Calculated properties

When double perovskite barium magnesium tungstate [Fm-3m, no. 225] is calculated with PET-OMAD-S+D3(BJ) (machine-learned potential), the V/N is 13 Å³ per atom. When Ba2MgWO6 (Fm-3m) is measured, the volume is 13.32 Å³/atom (diffraction).